Calculations on CaPtGe [P213] with DFT-PBEsol yield a bulk modulus B_0 of 80 GPa. With DFT-HSE06, we obtain for chalcopyrite CuInS2 [I-42d] an enthalpy of formation of -0.63 eV atom⁻¹. Measurements on it find a formation enthalpy of -222 kJ/mol (give or take 0.034, from 902 to 1,110 K, by Knudsen-cell mass spectrometry). With DFT-HSE06, we obtain for MgCu2SnSe4 [Pmn2_1] a calculated minimum direct band gap of 1.058 eV. With TPSS, we obtain for the Si(Sb) defect in Pd2InSb [P-6m2] (substitution level 1/8) (remark: doubtful: it includes the strain energy of another functional's geometry) a ΔE_sub of 0.39 eV. Calculations on the (100) surface of BaLaFeO4 [I4mm] (7.5 Å thin film) with DFT-PBEsol yield a net spin moment of 0.60 μ_B/atom. Calculations on the (11-20) surface of InGa3P3Sb [P3m1] (10.1 Å thin film) with HISS+SOC yield an electron affinity (EA) of 3.66 eV. With r²SCAN+SOC, we obtain for the V(W) (q = 0) defect in Ta2WSi2 [P4/mbm] (30-atom host supercell) a density of states N(E) averaged over approximately E_F ± 0.4 eV of 0.502 states/eV per atom. With PBEsol+D3(BJ), we obtain for a sheet of gamma′-GaSe [R-3m] (2 layers) an IP of 5.34 eV. Experimentally, GaSe (P-6m2) has an ionisation energy of 5.4 eV (ultraviolet photoemission in ultrahigh vacuum).